Calculated properties

Compound & Symmetry & Case & Method & Average volume per atom [Å³/atom] & measured \\
\hline
Pb2CrO5 & C2/m & - & r²SCAN+rVV10 & 15.7 & volume 16.03 Å³/atom (diffraction) \\
A15 tantalum metal & - & no spin & r2SCAN & 18.5 & Ta (P-421m): volume 18.44 Å³/atom (295 K, diffraction) \\
ZnVC & P3m1 & - & r2SCAN & 11.3 & - \\
ZrTi2O6 & Pbcn & - & r²SCAN+U & 10.6 & - \\